[GGA-PBEsol] InLiO (P4/mmm): density of states within about 0.4 eV of the Fermi level = 0.162 states/eV per atom
[PET-OMat-S+D3(BJ) (machine-learned potential)] Hg4TeSe2S (P-42m): volume = 30 Å³ per atom
[SCAN] Li2AuSb (F-43m): density of states within about 0.2 eV of the Fermi level = 0.083 states/eV per atom
[GGA-PBE] KLiCu2Te2 (P-3m1): density = 4.973 g/cm³, mean distance to the nearest neighbour = 2.818 Å, lattice constant a = 4.421 Å, lattice constant c = 8.448 Å, mean distance from the K site to its 6 nearest neighbours = 3.532 Å
[SevenNet-l3i5 (machine-learned potential)] Zr2MoN3 (Immm) (remark: without LO-TO splitting): top optical phonon = 501 cm⁻¹
[PBE+U] NiO, ultrathin sheet (remark: doubtful: the run may have ended in a false, metastable or unconverged electronic or spin state): theoretical band gap = 0.0 eV
[MS2] MoTe2, ultrathin sheet: lowest optical phonon at the zone centre (negative if imaginary) = 119.5 cm⁻¹
[MEAM (force field)] AlN (F-43m), +2.4% uniaxial strain along [111]: volume = 10 Å³ per atom [lab value: unstrained AlN (P63mc): volume 10.43 Å³/atom (diffraction)]
[LDA] Ca2HgH6 (I4/mmm): volume = 10 Å³ per atom
[PBE+U] CsNa2NiF5 (P4/mbm): net moment = 0.2 μB per atom
[LDA] cubic double perovskite Sr2NiWO6, under biaxial strain of -2.4% in the (111) plane: largest spin moment on one atom = 1.535 μB [lab value: unstrained Sr2NiWO6 (tetragonal B-site ordered double perovskite, I4/m): ordered moment 1.9 μB (for Ni, 1.5 K, neutron powder diffraction)]
[GGA-PBE] CuGaHfTiO6 (R3), using the CuAlHfTiO6 cell parameters: mean distance to the nearest neighbour = 1.937 Å, mean distance from the Ga site to its 6 nearest neighbours = 2.012 Å
[GGA-PBEsol] Ru2CoNiAl4 (Cmmm): volume = 12 Å³ per atom
[rev-vdW-DF2] paraelectric LiNbO3 (R-3c), +1.5% biaxial strain in the (0001) plane: volume = 11 Å³ per atom [lab value: unstrained LiNbO3 (R-3c): volume 10.29 Å³/atom (diffraction)]
[GGA-PBEsol] Ta2O5 (Pbam), -2% biaxial strain in the (001) plane: static permittivity = 13 [lab value: unstrained Ta2O5 (amorphous): static permittivity 25]
[GGA-PBE] MgZnSSe (P3m1), under biaxial strain of -2% in the (0001) plane: mean electron mass = 0.20 electron masses